{"compound": "trigonal Na3Li3As2", "space_group": "P-3m1", "method": "HSE", "computed band gap [eV]": 1.3}
{"compound": "tetragonal Zr2MoN2", "space_group": "P4/nmm", "method": "r²SCAN", "shear modulus [GPa]": 150, "Young's modulus [GPa]": 379}
{"compound": "Sr2Mg2Cu3Zn12", "space_group": "R-3m", "method": "r²SCAN", "volume [Å³/atom]": 17}
{"compound": "trigonal SrScHf4Pt4Cu2Sn5Sb", "space_group": "P3m1", "method": "r²SCAN", "energy of formation [eV/atom]": -0.9}
{"compound": "monoclinic Nd3MoCr2B12 (11-1)", "space_group": "C2/m", "method": "r²SCAN", "surface energy [J/m2]": 2.5}
{"compound": "cubic Li2CdSi (331)", "space_group": "F-43m", "method": "r2SCAN+rVV10", "remark": "may be polar", "surface energy [J/m2]": 0.9}
{"compound": "rhombohedral Ba3Lu4O9", "space_group": "R32", "method": "r²SCAN", "volume [Å³/atom]": 16, "observed": "Ba3Lu4O9 (R3): volume 16.24 Å³/atom (diffraction)"}
{"compound": "trigonal Co4Al2O9", "space_group": "P-3c1", "method": "r²SCAN", "shear modulus [GPa]": 167, "Young's modulus [GPa]": 415}
{"compound": "hexagonal YNb3O6", "space_group": "P6322", "system": "temperature: 300", "method": "Boltzmann equation in PET-MAD, on a structure that the potential relaxed and DFT didn't", "share of the lattice thermal conductivity that is tunnelling between modes at 300 K by the Boltzmann equation in a learned potential [%]": 1.68, "share of the heat-carrying phonons' scattering that is by four-phonon collisions at 300 K by the Boltzmann equation in a learned potential [%]": 4.4, "free path beyond which half of the heat is carried at 300 K by the Boltzmann equation in a learned potential [nm]": 54.7, "lattice thermal conductivity along a at 300 K by the Boltzmann equation in a learned potential [W/(m K)]": 27.44, "lattice thermal conductivity along b at 300 K by the Boltzmann equation in a learned potential [W/(m K)]": 27.44, "lattice thermal conductivity along c at 300 K by the Boltzmann equation in a learned potential [W/(m K)]": 13.25}
{"compound": "half-Heusler HfIrSb", "method": "r2SCAN+rVV10", "bulk modulus [GPa]": 174}
{"compound": "rhombohedral LiMoO3", "space_group": "R3c", "method": "r²SCAN", "volume [Å³/atom]": 10}
{"compound": "rhombohedral Y4Rh3PtSbTe3", "space_group": "R3m", "system": "temperature: 300", "method": "r2SCAN+rVV10", "lattice thermal conductivity along c at 300 K by the Boltzmann equation in r2SCAN [W/(m K)]": 3.49}